Simulation summary

Formula  Symmetry  Case  Theory  Remark  Result  experiment
OTi2Zr  Cmmm  -  r2SCAN  -  shear modulus 98 GPa; Young's modulus 242 GPa  -
Ba16Co15O48Pb  P-1  -  r2SCAN+U  the magnetic order is undecided  net moment 0.0 μB per atom  -
sulvanite-type copper tantalum selenide  -  neutral vacant Cu site (VCu)  r2SCAN with the RPA's correction  -  energy of a vacancy of Cu with the RPA's correction 1.41 eV  -
BaCu4O4  P4/nbm  -  r2SCAN  -  volume 15 Å³ per atom  -
Cu5O2(PO4)2  P-1  -  r2SCAN+U  -  density 4.76 g/cm³; energy above competing phases 10 meV/atom  -
In2Sb2Te5  P-3m1  -  rev-vdW-DF2  -  computed band gap 0.0 eV  -
S6Sb3Y  P21/m  -  r2SCAN+rVV10  -  volume 24 Å³ per atom  -
Ag2CdS2SiTe2  C2  -  HSE06 with spin-orbit coupling where it matters, averaged at 300 K, over all directions  -  mean hole mass in HSE06 0.79 mₑ  -
MnNi2  P4/mmm  (113) face, slab: large  BEEF-vdW, on RPBE's structures  -  adsorption energy of H by BEEF-vdW -0.41 eV; adsorption energy of N by BEEF-vdW -0.23 eV; adsorption energy of H less that of N by BEEF-vdW -0.18 eV  -
CaTiO3  R3c  (11-20) surface  r2SCAN  -  surface energy 1.2 J/m²  -
Al32Sb16AsP15  I-4  -  HSEsol  -  net moment 0.0 μB per atom  -
SbSc3Te3  I4132  interstitial Si (Si_i)  r2SCAN+rVV10  -  change of the cell's net moment with one Si atom added 0.00 μB  -
ZnC4H2O4·2H2O  P21/c  -  r2SCAN+rVV10  -  net moment 0.0 μB per atom  -
Al31Ba16BiO64  P1  -  r2SCAN  -  energy of formation -3.3 eV per atom  -
KPd5As3  Cmcm  -  RPBE  −0.70 eV on another face  adsorption energy of H less that of O by RPBE -1.47 eV  -
AlBaLa3MgO8  Amm2  -  HSE06  -  computed band gap 4.0 eV  -
BaPdIn2Sn  I4mm  (112) surface  r2SCAN  on the Pd side of (112), O next to Ba, H to Ba and Pd  barrier to splitting adsorbed H2O in r2SCAN 0.91 eV; barrier to splitting gaseous H2O in r2SCAN 0.25 eV; transition-state energy for splitting H2O in r2SCAN 0.251 eV  -
discandium carbide  R-3m  -  r2SCAN  -  energy of formation -0.6 eV per atom  -
Ga15Ge8InS8  C2  -  r2SCANh  -  net moment 0.0 μB per atom  -
La2P3Pd6  P-62m  -  PBEsol  -  volume 18 Å³ per atom  -
AgInK  P21/m  -  r2SCAN  -  net moment 0.0 μB per atom  -
Ag8Cu8HfSe32Sn8Zn7  P1  -  r2SCAN+rVV10  -  net moment 0.0 μB per atom  -
HfOZr  Pmn21  -  r2SCAN  -  density 10.16 g/cm³; energy above competing phases 36 meV/atom; cohesive energy 6.89 eV/atom; states at Fermi level 0.29 per eV per atom  -
Pb3SeTe2  P-3m1  -  r2SCAN+rVV10  -  density 8.19 g/cm³; energy above competing phases 6 meV/atom; cohesive energy 3.38 eV/atom  -
Ag2MgGeS4  Pc  -  r2SCAN  -  computed band gap 1.9 eV  -
maricite sodium iron phosphate  -  (100) face  HSE06, as a correction to r2SCAN+rVV10  about 0.9 eV more on a face of like energy  ionisation energy by HSE06 5.11 eV; electron affinity by HSE06 at the most stable face 1.03 eV  -
AsMgPSi  I212121  -  r2SCAN  -  computed band gap 1.6 eV  -
AgAl3As2Te2  P-4m2  -  r2SCAN+rVV10  -  bulk modulus 62 GPa  -
AgMg2AlSe4  I-42m  -  HSE06  -  computed band gap 2.9 eV  -
AsBe8Cd8P31Sn16  P1  (101) face  r2SCAN  -  surface energy 0.8 J/m²  -
Ca2Cu2Ga  Immm  -  r2SCAN  -  volume 20 Å³ per atom  -
AgAsSr  P63/mmc  -  r2SCAN  -  volume 25 Å³ per atom  volume 24.55 Å³/atom (diffraction)